Simulation summary

Crystal  Space group  System  Functional  Remark  Result  experiment
Bi2Se3  -  sheet, two layers, parallel, Se over Se  PBE+D4  -  interlayer binding energy of the bilayer 0.202 J m⁻²  -
Mg$_2$AuAgCd$_2$  P$\bar{6}$m2, No. 187  -  DFT (PBE)  -  density of states within about 0.4 eV of the Fermi energy 0.277 states/eV per atom  -
NaTi$_2$O$_3$  P$\bar{3}$m1, No. 164  -  SevenNet-l3i5 (machine-learned potential)  -  enthalpy of formation -2.5 eV atom⁻¹  -
WMo2  Fmmm  -  DFT (PBE)  doubtful: it includes the strain energy of another functional's geometry  enthalpy of formation 0.0 eV atom⁻¹  -
siderite (FeCO$_3$)  R$\bar{3}$c, No. 167  -  CHGNet 0.3.0 (machine-learned potential)  -  V/N 10 Å³/atom  volume 9.75 Å³/atom (diffraction)
Th$_2$Sn$_3$Bi$_3$  R$\bar{3}$m, No. 166  superlattice with a 2 + 2 repeat  r2SCAN meta-GGA  -  volumetric mass density 10.46 g/cc; average nearest-neighbor distance 3.315 Å; lattice parameter a 6.816 Å; cell parameter along the c axis 34.27 Å; mean Sn–neighbor distance (12 nearest neighbors) 3.389 Å; mean Bi–neighbor distance (12 nearest neighbors) 3.491 Å  -
Sn$_2$Ge$_2$SSe$_3$  Pm, No. 6  superlattice with a 2 + 2 repeat  TASK  -  hole effective mass (harmonic mean over directions) 0.363 m_e  -
ordered In$_{0.5}$Ga$_{0.5}$O  -  2D form  DFT (PBE)  doubtful: it includes the strain energy of another functional's geometry  enthalpy of formation -1.2 eV atom⁻¹  -
BAlSbAs  Pm, No. 6  superlattice with a 3 + 3 repeat  DFT (PBEsol)  -  V/N 20 Å³/atom  -
SnS$_2$  -  2D form, bilayer, one layer rotated by 180°, S directly above S  HSE06+D3(BJ)  -  calculated E$_g$^dir 2.597 eV  -
cubic SrTiO3  Pm-3m  -  PET-OMAD-S (machine-learned potential)  -  V/N 12 Å³/atom  volume 11.91 Å³/atom (diffraction)
BeFeNiSi  F-43m  -  DFT (PBEsol)  -  V/N 10 Å³/atom  -
Al4P2AsSb  I-4  -  GFN1-xTB (tight binding)  -  c$_{44}$ 43.74 GPa; maximum zone-centre phonon frequency ω$_{max}$ of the modelled cell 415.4 1/cm; Hill-averaged Poisson ratio 0.307; estimated Vickers hardness (empirical correlation) 4.751 GPa; polycrystalline longitudinal elastic wave velocity v$_l$ 5.734 km/s; shear sound speed (polycrystalline) 3.024 km/s  -
WSSe  P$\bar{6}$m2, No. 187  -  r2SCAN meta-GGA  -  calculated band-gap energy 0.9 eV  WSSe (P3m1): optical gap 1.9 eV (film, 1 layer, 0 K, photoluminescence)
CeLaTa$_2$SeS  P4mm, No. 99  superlattice with a 1 + 1 repeat  DFT-LDA  -  enthalpy of formation -0.7 eV atom⁻¹  -
Pb$_4$GeCSn$_2$  P$\bar{4}$m2, No. 115  superlattice with a 3 + 3 repeat  DFT-LDA  -  enthalpy of formation 0.7 eV atom⁻¹  -